DFT results

At the HISS level, the (100) surface of CaLa2Ni2 (Cmmm) (4.1 Å film) (remark: doubtful: it includes the strain energy of another functional's geometry) shows a γ_surf of 0.77 J m-2.

According to HSEsol, MnAuAg (I4mm, #107) has a calculated band gap of 0.00 eV.

At the DFT-HSE06 level, As(Se) (next to 1 Ta and 2 W) in a sheet of TaWS2Se2 (1-in-12 replacement) (remark: doubtful: it includes the strain energy of another functional's geometry) shows a substitution energy E_sub of 1.67 eV.

At the DFT (LDA) level, Cd substituting for Zn in ZrCuSiAs-type LaZnAsO (P4/nmm) (1 in 8) shows a calculated largest gap near E_F of 0.581 eV and a calculated ε(lowest unoccupied) − ε(highest occupied) of 0.581 eV. In experiments on undoped LaZnAsO (tetragonal ZrCuSiAs-type, P4/nmm), the band gap is 1.5 eV (quoted from earlier work).